According to MVS, the nickel germanide NiGe2 (No. 12) has a calculated band gap of 0.00 eV.

At the HISS level, PoCl2 (No. 225) shows a density of states within about 0.2 eV of the Fermi level of 0.911 states/eV per atom, a mean Fermi velocity of 5.261 10⁵ m/s and an energy relative to the P4/mmm structure of 262.7 meV/atom.

At the r2SCAN level, Cd2Ba2Sb2O (No. 139) (at the lattice parameters of Ba2Sr2Sb2O) shows a calculated band gap of 0.00 eV.

At the evGW0@PBEsol level, the barium lead telluride BaPb2Te3 (No. 164) (ε_biax = -0.5% in the (0001) plane) shows a calculated band gap of 1.77 eV.

At the HSE06 level, the barium iridium platinum selenide Ba2IrPtSe6 (No. 225) shows a calculated band gap of 0.00 eV.

At the SevenNet-l3i5 (machine-learned potential) level, K3TeO3F3 (No. 146) shows a formation energy of -2.02 eV/atom.

At the PET-OMat-S (machine-learned potential) level, InGaPAs (No. 25) shows a volume of 25.1 Å³/atom.

At the PBEsol level, ordered Ba0.25Ca0.75S (No. 123) shows a shear modulus (Hill average) of 34.23 GPa, a Young's modulus (Hill average) of 85.13 GPa, an elastic constant C11 of 97.23 GPa, an elastic constant C12 of 46.98 GPa and an elastic constant C13 of 20.95 GPa.

At the HSE06 level, the barium strontium vanadium oxide Ba2SrV2O8 (No. 166) shows a calculated band gap of 5.45 eV.

In experiments on unstrained NiSeO3 (Pnma), the ordered moment is 2.11 μB (for Ni, 2.3 K, neutron powder diffraction). At the r2SCAN+rVV10 level, NiSeO3 (No. 62) (ε_biax = -1.5% in the (001) plane) (remark: not the ground state) shows a hole mass (harmonic mean over directions) of 2.011 m_e and a largest spin moment on one atom of 1.703 μB.

Experimentally, unstrained NiSi2 (Fm-3m) has a volume of 13.17 Å³/atom (diffraction). At the SevenNet-l3i5 (machine-learned potential) level, CaF2-type NiSi2 (ε_biax = -0.75% in the (001) plane) shows a volume of 13.4 Å³/atom.

At the HLE17 level, 4Hc-TaSe2 (P63mc) (+1% biaxial strain in the (0001) plane, other dimensions held) shows a density of states within about 0.4 eV of the Fermi level of 0.722 states/eV per atom.

At the MGGAC level, ordered Sc0.2Al0.8N (No. 71) (ε_biax = -3.6% in the (001) plane) shows a hole mass (harmonic mean over directions) of 0.570 m_e and a median energy of the optical transitions of 10.26 eV.

At the r2SCAN level, the Au-Ag-Zn-In compound AuAgZn2In2 (No. 156) shows a volume of 20.2 Å³/atom.

According to MACE-MPA-0+D3(BJ) (machine-learned potential), SiSe2 (P-3m1) (+0.75% biaxial strain in the (0001) plane) has an energy relative to the unstrained cell of 1.392 meV/atom and a mean in-plane stress, positive in tension of 1.413 GPa.

Experimentally, GaP (F-43m) at ambient pressure has a volume of 20.24 Å³/atom (diffraction). According to PET-OMAD-S+D3(BJ) (machine-learned potential), wurtzite GaP (P63mc) (at 2 GPa) has a volume of 19.1 Å³/atom.

According to LAK, ordered MnGa0.2Al0.8 (No. 123) (remark: doubtful: it includes the strain energy of another functional's geometry) has a formation energy of -0.18 eV/atom.

According to PBEsol+DMFT, the Ca-Ti-Ir-Al compound CaTiIrAl (No. 216) has a calculated band gap of 0.64 eV.

According to rev-vdW-DF2, ZrP2O6Cl2 (No. 164) has a volume of 16.1 Å³/atom.

At the MACE-MPA-0 (machine-learned potential) level, SbTiO3 (No. 160) shows a volume of 13.9 Å³/atom.

At the Stillinger-Weber (force field) level, Zn3HgSTe3 (No. 160) (ε_biax = +1.5% in the (0001) plane, all other strains zero) shows an energy relative to the unstrained cell of 5.086 meV/atom and a mean in-plane stress, positive in tension of 1.887 GPa.

At the PBEsol level, BaTi2InO6 (Cm) shows a largest spin moment on one atom of 0.314 μB.

At the PBEsol+SOC level, the platinum cobalt nickel germanide Pt2CoNiGe2 (No. 115) shows a density of states within about 0.2 eV of the Fermi level of 0.461 states/eV per atom.

According to PBEsol, GaAlNAs (No. 25) (Pmm2 site ordering, fraction of unlike pairs = 22%) has a formation energy of -0.38 eV/atom.

According to vdW-DF-C09, the La-Pd-Au-Sn compound LaPdAuSn2 (No. 129) has a density of states within about 0.2 eV of the Fermi level of 0.405 states/eV per atom.

At the HSE06 level, Zn4Hg3S5Se2 (No. 160) shows a calculated band gap of 0.71 eV.

According to PBEsol, the mercury nitride HgN2 (No. 12) has a shortest distance from Hg to its first shell of neighbours of 3.352 Å and a longest distance from Hg to its first shell of neighbours of 3.862 Å.

At the HSE06 level, the Zn-Au-Ag compound ZnAuAg3 (No. 8) (Cm site ordering, fraction of unlike pairs = 56%) (remark: doubtful: it includes the strain energy of another functional's geometry) shows an energy relative to the Cm order with 100% unlike pairs of 12.66 meV/atom.

At the r2SCAN+D3(BJ) level, BiNSe2F6 (No. 65) (remark: doubtful: two programs disagree under rev-vdW-DF2) shows a hole mass (harmonic mean over directions) of 0.427 m_e.

According to PBEsol+DMFT, the cobalt boride Co2B (No. 140) (at 7.5 GPa) has a largest lasting moment of a d shell in the paramagnet of 0.435 μB, a largest instantaneous moment of a d shell of 1.482 μB and a mass enhancement of the quasiparticles of 1.736.

According to SevenNet-0+D3(BJ) (machine-learned potential), the sodium scandium sulfide NaScS2 (No. 166) ([11-20] axis strained uniaxially by +3%) has a volume of 19.6 Å³/atom.

At the EV93 level, the Ti-Ni compound TiNi3 (No. 59) shows a reflectance at 589 nm of 59.21 %, a refractive index at 589 nm of 4.319, an extinction coefficient at 589 nm of 3.750, a refractive index at 193 nm of 0.932 and an extinction coefficient at 193 nm of 1.844.